DFT results

r2SCAN gives BaVN2 in P4/nmm a volume of 15.4 Å³/atom. Experimentally, NbH2 (Fm-3m) has a volume of 7.92 Å³/atom (diffraction). r2SCAN+rVV10 gives fluorite-type niobium dihydride a volume of 7.8 Å³/atom. r2SCAN predicts that NaLiZnS2 in P3m1 has a volume of 18.2 Å³/atom. vdW-DF-cx predicts that trigonal BaSnI in No. 164 has a volume of 41.5 Å³/atom. Experiment gives NbNiB (Cmcm) a volume of 11.41 Å³/atom (diffraction). r2SCAN gives orthorhombic NbNiB in No. 63 a volume of 11.1 Å³/atom. r2SCAN+rVV10 predicts that tetragonal yttrium oxide bromide in No. 129 has a volume of 20.1 Å³/atom. When Al2O3 (R-3c) is measured, the volume is 8.49 Å³/atom (298 K, diffraction). r2SCAN+rVV10 predicts that alpha-aluminum(III) oxide in No. 167 has a volume of 8.4 Å³/atom. In the lab, NaSnN (P63mc) shows a volume of 17.44 Å³/atom (220 K, diffraction). HSE06+D3 gives hexagonal NaSnN in No. 186 a volume of 16.6 Å³/atom. r2SCAN+rVV10 predicts that monoclinic RaSeS in No. 12 has a volume of 31.6 Å³/atom. r2SCAN gives rhombohedral SrCu in No. 166 a volume of 31.2 Å³/atom. r2SCAN gives orthorhombic NdNiSn<sub>2</sub> in No. 65 a volume of 22.9 Å³/atom. r2SCAN+rVV10 gives monoclinic RhTeCl in No. 12 a volume of 23.3 Å³/atom.